DFT results

Formula & measured & Theory & Volume [Å³/atom] \\
\hline
gamma-CuTi-type AgTi & AgTi (P4/mmm): volume = 17.17 Å³/atom (diffraction) & r²SCAN & 17.1 \\